TiAl3-type Pd3V by DFT-PBEsol => cell volume per atom 14 Å3/atom; vs measured: volume 14.34 Å³/atom (diffraction)
Nb8Pd (Fmmm) by r2SCAN+SOC => cell volume per atom 18 Å3/atom
V2SiAs2S2 (P-6m2) by DFT (LDA) => cell volume per atom 17 Å3/atom
tetragonal InFe2S2 (I4/mmm) by AM05 => cell volume per atom 17 Å3/atom
monoclinic Sr2Sb2O7 (C2/m) by DFT-PBEsol => cell volume per atom 18 Å3/atom
orthorhombic Mg2AsN3 (Cmce) by DFT-r2SCAN => cell volume per atom 11 Å3/atom
rhombohedral Zn3Cd2S2Te3 (R3m), ε_biax = +1% in the (0001) plane by DFT-HSE06 => cell volume per atom 28 Å3/atom
tetragonal Ga2Ca3O6 (I4/mmm), +1% [100] uniaxial strain by DFT-PBEsol => cell volume per atom 12 Å3/atom
tetragonal CrIn2O6 (I-42m) by DFT-r2SCAN => cell volume per atom 12 Å3/atom
BeCu2SiTeSe3 (Cm) by PET-OMat-S (machine-learned potential) => cell volume per atom 21 Å3/atom
AlPd2Cu (P4/mmm) by DFT-HSE06 => cell volume per atom 14 Å3/atom
cubic K2SiH6 (Fm-3m) by DFT-HSE06 => cell volume per atom 13 Å3/atom